When NaBaAgVSe4 (space group I-4, tetragonal) is calculated with optB88-vdW, the density of states within about 0.2 eV of the Fermi level is 0.462 states/eV per atom, the spin polarisation near the Fermi level is 99.95 % and the largest spin moment on one atom is 1.060 μB.

We ran DFT (r2SCAN) on VCuN (space group P4/nmm, tetragonal) (at 12 GPa) and found that its density of states within about 0.2 eV of the Fermi level is 0.508 states/eV per atom.

We ran SevenNet-l3i5 (machine-learned potential) on VRuCoSi3 (space group R3m, rhombohedral) and found that its lowest optical phonon at the zone centre (negative if imaginary) is 79.57 cm⁻¹.

We ran PET-OMAD-S (machine-learned potential) on GaAl2N3 (space group I4/mmm) (+1.6% biaxial strain in the (001) plane, other dimensions held) and found that its energy relative to the unstrained cell is 7.432 meV/atom and its mean in-plane stress, positive in tension is 8.154 GPa.

We ran DFT (r2SCAN) on Ti4NO (space group P2/m, monoclinic) and found that its elastic Debye temperature is 729.3 K.

We ran MACE-MPA-0 (machine-learned potential) on ordered Zn0.5Hg0.5PbO3 (space group R3, rhombohedral) and found that its bulk modulus is 120 GPa.

When Sr2Cr3As2O2 (space group I-4m2, tetragonal) (at 8 GPa) is calculated with LDA+U, the density of states within about 0.2 eV of the Fermi level is 0.281 states/eV per atom, the spin polarisation near the Fermi level is 7.83 % and the largest spin moment on one atom is 3.748 μB. When Sr2Cr3As2O2 (I4/mmm) at ambient pressure is measured, the ordered moment is 3.34 μB (for Cr, neutron powder diffraction).

We ran DFT-PBEsol on Sr2ZrPdO6 (space group Fm-3m, cubic) (remark: doubtful) and found that its hole mass (harmonic mean over directions) is 1.979 m_e.

We ran DFT (r2SCAN) on ZnGa2S4 (space group I-42m, tetragonal) and found that its energy of formation is -0.90 eV per atom.

When 15R-ZnS (space group R3m) is calculated with PET-OMat-S+D3(BJ) (machine-learned potential), the mean lattice thermal conductivity at 300 K is 33.53 W/(m K), the lattice thermal conductivity across the c axis at 300 K is 34.47 W/(m K) and the mean lattice thermal conductivity at 300 K with a single isotope of each element is 37.83 W/(m K). Experimentally, ZnS (cubic, F-43m) has a thermal conductivity of 0.27 W/(cm K) (300 K). Experimentally, ZnS (wurtzite, P63mc) has a thermal conductivity of 27 W/(m K) (in the basal plane).

When ordered In0.25Al0.75Bi (space group P3m1, trigonal) is calculated with DFT-PBEsol, the lowest optical phonon at the zone centre (negative if imaginary) is 25.17 cm⁻¹.

We ran hybrid DFT (HSE06) on Mg5ZnO6 (space group P4/mmm, tetragonal) and found that its calculated smallest direct gap is 5.535 eV.

We ran rMS-RPBEl on LaLuV2O8 (space group I-4m2, tetragonal) (+1% biaxial strain in the (001) plane) and found that its calculated smallest direct gap is 3.240 eV.

When MgZr2Au3 (space group P4/mmm, tetragonal) is calculated with DFT (LDA), the density of states within about 0.2 eV of the Fermi level is 0.684 states/eV per atom.

When BeZnB (space group F-43m, cubic) is calculated with SevenNet-l3i5 (machine-learned potential), the energy of formation is 0.27 eV per atom.

We ran HSEsol on Mg2ZnC3N6 (space group C2/m, monoclinic) (at 16 GPa) and found that its volume is 9.1 Å³ per atom.